Calculated properties

Formula, Symmetry, System, Method, Remark, Result, experimental value
(112̄0)-oriented CdBeSSe surface, "P3m1, No. 156", thickness t = 9.5 Å, HISS, -, EA 3.1 eV, -
Cu3Al, P63/mmc, "(10-10) surface, 8.9 Å film", vdW-DF-C09, -, surface formation energy 2.0 J/m2, -
HgAg₇Pd₆, "C2, No. 5", -, WC, -, theoretical band gap 0.0 eV, -
Ti₅Sb₃, -, "(101) slab, around 7 Å in thickness", DFT (LDA), -, theoretical band gap 0.0 eV, -
(112̄0)-oriented ordered Hg₀.₇₅Zn₀.₂₅Te surface, "R3m, No. 160", thickness t = 9.1 Å, N12, -, IP 4.8 eV, -
Zr₂ScP, "Cmcm, No. 63", -, DFT (PBEsol), -, Debye temperature from elastic wave velocities 364.5 K, -
ordered TaWS₂.₅Se₁.₅, "P3m1, No. 156", "neutral Ta on the W site (TaW) (site 1 of 2), periodic cell with 36 atoms", DFT (LDA), -, mean density of states in a window of roughly ±0.4 eV centred on EF 0.446 states/eV per atom, -
(110)-oriented ordered Hf₀.₅Ti₀.₅Te₂ surface, "Imma, No. 74", thickness t = 5.5 Å, DFT (r2SCAN), -, avg. NN distance rNN 2.688 Å; vertical distance between the film's topmost and bottommost nuclei 3.494 Å; shortest interatomic distance 2.647 Å, -
RbGaBr6, P1, "S substituting for Br (site 3 of 6), 1 in 18", DFT (LDA), doubtful: it includes the strain energy of another functional's geometry, energy of substitution 2.6 eV, -
zircon-type VScO₄, -, "substitutional Na impurity at the vanadium site (Na_{V}), substituted fraction x = 1/8", DD-RSH-CAM, -, theoretical widest band gap in the vicinity of the Fermi level 4.378 eV; theoretical highest occupied to lowest unoccupied eigenvalue gap 4.378 eV; net μ_spin per cell 4 μB; highest spin moment of any atom 0.827 μB, "undoped VScO4 (I41/amd): optical gap 3.49 eV (77 K, lowest band of the luminescence excitation spectrum)"
Ca2MgNi2, Immm, "(100) surface, 12.4 Å film", PET-OMat-S (machine-learned potential), -, surface formation energy 0.9 J/m2, -
Rh7Ga, Fm-3m, "Si substituting for Ga, 1 in 4", hybrid DFT (HSE06), -, mean density of states in a window of roughly ±0.4 eV centred on EF 0.651 states/eV per atom, -
Al₃RhMg₂, "P6₃/mmc, No. 194", -, PET-OMat-S (machine-learned potential), -, formation energy per atom -0.4 eV atom⁻¹, -
(100)-oriented Rh₂CaGe₂ surface, "P4/nmm, No. 129", thickness t = 6.3 Å, DFT (r2SCAN), -, mean density of states in a window of roughly ±0.2 eV centred on EF 0.509 states/eV per atom, -
ordered BaIn₀.₇₅Ga₀.₂₅Bi, "P3m1, No. 156", -, DFT (r2SCAN), -, ρ 6.733 g/cm³; avg. NN distance rNN 3.144 Å; a 9.719 Å; cell length c 5.425 Å; average nearest-neighbor distance around Ga (CN = 6) 3.162 Å; average nearest-neighbor distance around In (CN = 6) 3.277 Å, -
RuMgO₄, "Pnc2, No. 30", "neutral Mg vacancy (VMg), periodic cell with 24 atoms", DFT (r2SCAN), -, mean density of states in a window of roughly ±0.4 eV centred on EF 0.396 states/eV per atom, -